Simulation summary

formula	space group	system	lab value	functional	calculated minimum direct band gap [eV]
Pb2SeTe	Pmn21	(100) surface, 9.1 Å film	bulk PbSe0.5Te0.5 (alloy, Fm-3m): band gap 0.3 eV (300 K, optical gap)	WC	0.924
LiMgCl2Br(001) surface	P2_1/m	9.0 Å slab	-	r²SCAN+rVV10	5.518
NaSO4(001) surface	P-1	17.3 Å slab	-	HSE06	6.755
Cu2SnS3	Fdd2	(010) surface, 17.1 Å film	-	HISS	1.221